Computed values

At the DFT (PBE) level, InAlN2 (No. 31) ((001) biaxial strain, ε∥ = +3%, ε⊥ = 0) shows a mh* (harmonic average over directions) of 0.363 m_0, a ΔE vs. the undeformed cell of 26.06 meV per atom and a ⟨σ∥⟩ (tension positive) of 10.12 GPa.

At the r2SCAN0 level, ScInGa2O6 (No. 146) shows a theoretical minimum direct energy gap of 5.488 eV.

At the PBE+U level, CoZnGeO4 (No. 62) shows a maximum local spin moment of 2.740 Bohr magnetons.

According to DFT (PBEsol), CaCuOS (Pmmm) (at 15 GPa) has a cell volume per atom of 13.9 Å³/atom.

According to PET-MAD-S 1.6 (machine-learned potential), Hf2ZrC3 (P-3m1) has a formation energy per atom of -1.10 eV atom⁻¹.

At the r2SCAN meta-GGA level, Zn2SSe (No. 115) shows a theoretical E_gap of 2.04 eV.

According to DFT (PBEsol), GeCSe4 (No. 12) (at a pressure of 6 GPa) has a cell volume per atom of 20.1 Å³/atom.

At the r2SCAN meta-GGA level, CsO (No. 71) (at the lattice parameters of RbO) shows an electron effective mass m* of 0.73 m_0.

According to DFT (PBE), Au (No. 229) (remark: doubtful) has a near-Fermi-level density of states (DOS, window half-width ≈ 0.2 eV) of 0.293 states/eV per atom.

At the PET-OMat-S+D3(BJ) (machine-learned potential) level, WMoSe2Te2 (No. 187) shows a lowest optical phonon frequency at Γ (imaginary shown as negative) of 25.46 cm^-1.

At the DFT (PBE) level, SnSi7 (P-43m) (remark: doubtful: the gap is so narrow that the bands may be inverted) shows an electron effective mass m* of 0.24 m_0.

According to DFT (PBE), WSi2C3 (No. 44) has a cell volume per atom of 11.4 Å³/atom.

At the rev-vdW-DF2 level, Pb4C3Ge (No. 160) shows a cell volume per atom of 22.1 Å³/atom.

According to DFT (PBEsol), Cu2CoSnSe4 (I-42m) (-1.2% biaxial strain in the (110) plane) has a lattice constant a of 5.634 Å, a c-axis length of 10.90 Å, a volumetric mass density of 5.958 g cm⁻³, a mean nearest-neighbour distance of 2.364 Å, a distance from tin to the closest atom in its first coordination shell of 2.617 Å and a largest Sn–ligand distance in the first coordination shell of 2.630 Å. Experiment gives unstrained Cu2CoSnSe4 (tetragonal, I-42m) a = 5.668 Å and a density of 5.6699 g/cm³ (calculated from X-ray cell).

According to DFT (PBE), W2MoCo20C6 (Fm-3m) has a cell volume per atom of 9.6 Å³/atom.

According to DFT (PBEsol), NaH6TeO6F (No. 146) has a theoretical E_gap of 3.55 eV.

At the DFT (PBE) level, CaMgNH (No. 109) shows a C33 of 95.99 GPa, a C44 of 54.33 GPa, a Hill-averaged Poisson ratio of 0.183, a speed of sound (longitudinal, polycrystalline) of 7.620 km s⁻¹, a speed of sound (shear waves, polycrystal) of 4.748 km s⁻¹ and an elastic Debye temperature θD of 652.6 K.

At the DFT (PBE) level, Ga2Al2GeO8 (No. 8) shows a cell volume per atom of 10.8 Å³/atom.

According to Stillinger-Weber (force field), Hg2SSe (No. 156) ((0001) plane strained biaxially by +2.4%) has a cell volume per atom of 27.3 Å³/atom.

At the DFT (PBE) level, ReMn5Pt2 (No. 123) ((001) plane strained biaxially by -1.5%) shows a net magnetization of 0.36 μ_B/atom.

At the DFT (PBE) level, CdZnSe2 (No. 156) ((0001) plane strained biaxially by +0.5%) shows a cell volume per atom of 26.7 Å³/atom.

According to SevenNet-l3i5 (machine-learned potential), Ta2CrN3 (No. 71) (remark: without LO-TO splitting) has a highest phonon wavenumber at q = 0 (without LO–TO splitting) of 632 cm^-1.

At the DFT (PBEsol) level, Mg6SnAs (No. 38) shows a cell volume per atom of 22.0 Å³/atom.

According to PET-MAD-S 1.6 (machine-learned potential), BeHg2 (No. 38) has a cell volume per atom of 21.1 Å³/atom.

At the r2SCAN+rVV10 level, WMoS2Te2 (No. 187) shows a C44 of 18.05 GPa and a Hill-averaged Poisson ratio of 0.228.

According to DFT (PBE), Re3B (Cmcm) (at 6 GPa) has a cell volume per atom of 12.3 Å³/atom. In experiments on Re3B (Cmcm) at ambient pressure, the volume is 12.21 Å³/atom (diffraction).

According to optB88-vdW, CaMgSn2 (P4/mmm) (on the lattice of CaZnSn2) has a near-Fermi-level density of states (DOS, window half-width ≈ 0.2 eV) of 0.399 states/eV per atom.

According to PET-OMat-S (machine-learned potential), SnHfGe2 (No. 160) has a bulk modulus B of 52 GPa.

According to r2SCAN meta-GGA, PTaO4 (No. 65) has a formation energy per atom of -2.12 eV atom⁻¹.

At the GW (G0W0 from LDA) level, BiScO3 (No. 156) shows a theoretical E_gap of 2.26 eV.

According to PET-OMat-S (machine-learned potential), TaNb4C5 (No. 187) has a C44 of 42.22 GPa, a Hill-averaged Poisson ratio of 0.356, a speed of sound (longitudinal, polycrystalline) of 6.650 km s⁻¹, a speed of sound (shear waves, polycrystal) of 3.146 km s⁻¹ and an elastic Debye temperature θD of 463.9 K.

At the DFT (PBEsol) level, CoPdSn4 (No. 123) (at the lattice parameters of CoNiSn4) shows a near-Fermi-level density of states (DOS, window half-width ≈ 0.2 eV) of 0.368 states/eV per atom.